Simulation summary

Calculations on V2H (C222) with DFT-r2SCAN yield an E_f of -0.19 eV per atom.
Calculations on Rh3La (R-3m) with DFT-r2SCAN yield a net magnetization of 0.00 μB per atom.
Calculations on TiCo2Be (Fm-3m) with DFT-r2SCAN yield a net magnetization of 0.00 μB per atom.
In the lab, FeCl3 (R-3) shows a density of 2.9 g/cm³ (given as specific gravity) and a cohesive energy of 1180.8 kJ/mol (standard enthalpy of atomisation at 298 K). Calculations on FeCl3 (Pnma) with r2SCAN+rVV10 yield a calculated density of 2.86 g/cm3, a decomposition energy (negative if stable) of 43 meV atom⁻¹ and a crystal binding energy relative to isolated atoms of 3.33 eV per atom.
Calculations on InLi3K2Te4 (P-3m1) with HSEsol yield a net magnetization of 0.00 μB per atom.
With DFT-PBE, we obtain for Zr2TaC2H2 (R-3m) a mean atomic volume of 10.8 Å3/atom.
Experimentally, FeO2 (P1) has a volume of 14.21 Å³/atom (diffraction). With r2SCAN+U, we obtain for FeO2 (R-3) a mean atomic volume of 9.5 Å3/atom.
With DFT-HSE06, we obtain for CoF2 (P-3m1) a calculated minimum direct energy gap of 5.08 eV.
With DFT-PBE, we obtain for Be4BO4N (R3m) a calculated minimum direct energy gap of 5.63 eV.
With DFT-PBE, we obtain for Li2MnSiO4 (Pc) a net magnetization of 0.00 μB per atom.
With DFT-HSE06, we obtain for KBaCo2O4 (I-4) a mean atomic volume of 15.2 Å3/atom.
Calculations on Ta2Ti3S6 (R-3m) with r2SCAN+D3 yield a mean atomic volume of 15.9 Å3/atom.
Calculations on Rb2HgBeF6 (Fm-3m) with PBE0 yield an E_f of -2.51 eV per atom.
With r2SCAN+rVV10, we obtain for Mg4KAs2P (R-3m) a net magnetization of 0.00 μB per atom.
Calculations on MnBeMgO4 (Pnma) with r2SCAN+U (remark: the magnetic order is undecided) yield a net magnetization of 0.43 μB per atom.
Calculations on CuRbS (Pnma) with DFT-PBE yield a mean atomic volume of 34.2 Å3/atom.
With G0W0 with spin-orbit coupling, we obtain for SrCdHf2O6 (Pmn21) a calculated Eg of 4.93 eV.
Calculations on AlNiPt2 (Fm-3m) with DFT-r2SCAN yield a net magnetization of 0.11 μB per atom.
Calculations on PtPbBr6 (I-4) with r2SCAN+rVV10 yield a net magnetization of 0.00 μB per atom.
With r2SCANh, we obtain for CdCaO2 (P63/mmc) an E_f of -2.19 eV per atom.
Calculations on MoTiCs2N4 (F-43m) with DFT-PBE yield a calculated density of 4.69 g/cm3, a decomposition energy (negative if stable) of -19 meV atom⁻¹ and a crystal binding energy relative to isolated atoms of 5.01 eV per atom.
With derived from r2SCAN and from the RPA on formation and cohesion (on PBE's orbitals), we obtain for gamma-NiZrH3 a RPA correction to the formation energy of 0.09 eV per atom.
With DFT-HSE06, we obtain for BiCs4SbCl12 (R-3m) a calculated Eg of 0.00 eV.
With DFT-r2SCAN, we obtain for MnAgSeI (Cc) a net magnetization of 0.00 μB per atom.
Calculations on Fe7(AsO4)6 (P-1) with r2SCAN+U yield a calculated density of 4.48 g/cm3 and a decomposition energy (negative if stable) of -8 meV atom⁻¹.
Calculations on NiLiO2 (Pmmn) with r2SCAN+U yield an energy difference ΔE = E(AFM) − E(FM) with both states in the same structure of -86.4 meV per magnetic atom, a change in E_AFM − EFM per 1% volume expansion of 2.67 meV per magnetic atom, a volume expansion with ferromagnetically aligned spins relative to antiferromagnetically aligned spins of 0.94 %, a ferromagnetic moment size normalised to that in the antiparallel configuration of 1.07, a relative decrease in the AFM stabilization energy for a 1% volume expansion of 3.1 % and an energy difference EFM − E_AFM at the same geometry of 86 meV per magnetic atom.
With r2SCAN+rVV10, we obtain for TlMn2CrO6 (Cm) a shear modulus of 32 GPa and a Young's modulus E of 83 GPa.
Calculations on TaBi3O7 (P-1) with DFT-r2SCAN yield an E_f of -1.92 eV per atom.
Calculations on Cd3RhNa (P-3m1) with r2SCAN+rVV10 yield a calculated density of 7.04 g/cm3, a decomposition energy (negative if stable) of 97 meV atom⁻¹, a crystal binding energy relative to isolated atoms of 2.25 eV per atom and a total DOS at the Fermi energy of 0.43 per eV per atom.
Calculations on orthorhombic RbH2AsO4 with DFT-HSE06 yield a calculated minimum direct energy gap of 6.05 eV.
Calculations on HfCl2 (Pnma) with DFT-HSE06 yield a calculated minimum direct energy gap of 1.31 eV.
With r2SCAN+rVV10, we obtain for In6SCl4 (P4/mnc) a calculated density of 4.75 g/cm3, a decomposition energy (negative if stable) of 54 meV atom⁻¹ and a crystal binding energy relative to isolated atoms of 3.01 eV per atom.